| formula | symmetry | system | method | remark | result | measured |
|---|---|---|---|---|---|---|
| ordered Ge2.5Si1.5C | R3m | - | GGA-PBE | - | theoretical band gap 0.0 eV | - |
| CoNi3Si4 | R3 | (0001) plane strained biaxially by -1% | GGA-PBE | - | strain normal to the (0001) plane 0.949 % | - |
| h-BN | P6_3/mmc | +2% biaxial (0001) strain at constant perpendicular cell length | rev-vdW-DF2 | - | mean distance to the nearest neighbour 1.478 Å; shortest distance from B to its first shell of neighbours 1.478 Å; longest distance from B to its first shell of neighbours 1.478 Å | - |
| NaScF4 | Cmmm | at 1 GPa | GGA-PBEsol | - | bulk modulus 54 GPa | - |
| KBiO2 | R-3m | under 10 GPa | GGA-PBE | - | lowest optical phonon at the zone centre (negative if imaginary) 58.69 cm⁻¹ | - |
| BaPbHf2O6 | P4/mmm | - | GGA-PBEsol | - | volume 14 Å³/atom | - |
| Pb2ScTaO6 | P4/mmm | under 4 GPa | r²SCAN | - | volume 13 Å³/atom | - |
| YN | Fm-3m | on the lattice of ScN | GGA-PBEsol | doubtful | density of states within about 0.2 eV of the Fermi level 0.051 states/eV per atom | - |
| Cs2AgAlF6 | Fm-3m | - | GGA-PBEsol | - | bulk modulus 53 GPa | - |
| Sn2Cd2Se3Te | Pmmm | - | PET-OMat-S (machine-learned potential) | - | shear modulus (Hill average) 23.18 GPa; Young's modulus (Hill average) 59.87 GPa | - |
| TaMo | R-3m | - | PET-OMAD-S (machine-learned potential) | - | volume 16 Å³/atom | - |
| Pb3Ge2Si | P3m1 | on the lattice of Sn3Ge2Si | GGA-PBE | - | density of states within about 0.2 eV of the Fermi level 0.117 states/eV per atom | - |
| Ge3N4 | P31c | - | GGA-PBE | - | volume 13 Å³/atom | - |
| AsMn2SbO6 | R3m | (0001) plane strained biaxially by +1.5% | GGA-PBE | - | density of states within about 0.2 eV of the Fermi level 0.154 states/eV per atom; spin polarisation near the Fermi level 100 %; largest spin moment on one atom 3.739 μB; energy relative to the unstrained cell 3.941 meV/atom; mean in-plane stress, positive in tension 3.364 GPa | - |
| TaWCrC | P-6m2 | - | MACE-MPA-0 (machine-learned potential) | - | transverse speed of sound in a polycrystal 2.467 km/s; elastic Debye temperature 347.0 K | - |
| L12 NbCo3 | Pm-3m | - | GGA-PBEsol | - | volume 12 Å³/atom | - |
| VMnP2S6 | C2 | - | rVV10 | - | energy of formation -0.6 eV/atom | - |
| CuGaAsCl | I2_12_12_1 | - | GGA-PBE | - | energy of formation -0.3 eV/atom | - |
| GaAlO3 | R-3 | - | MACE-MPA-0 (machine-learned potential) | - | volume 9 Å³/atom | - |
| RhCo | P3m1 | P3m1 atomic arrangement with 38% mixed pairs | PW91 | - | net moment 1.0 μB/atom | - |
| Zr2N | P4_2/mnm | (001) plane strained biaxially by -4.5% | GGA-PBEsol | - | density of states within about 0.2 eV of the Fermi level 0.583 states/eV per atom; energy relative to the unstrained cell 83.01 meV/atom; mean in-plane stress, positive in tension -19.24 GPa | - |
| ZrNbFe2 | Amm2 | - | rSCAN | - | density of states within about 0.2 eV of the Fermi level 1.017 states/eV per atom; mean Fermi velocity 2.475 10⁵ m/s | - |
| Mg2Cd4ZnS7 | R-3m | (0001) plane strained biaxially by -1% | GGA-PBE | - | energy relative to the unstrained cell 1.709 meV/atom; mean in-plane stress, positive in tension -1.432 GPa | - |
| GaSb | - | - | DFT-LDA | without LO-TO splitting | top optical phonon 228 cm-1 | highest zone-centre phonon 226 cm⁻¹ (by Raman scattering, on a bulk sample) |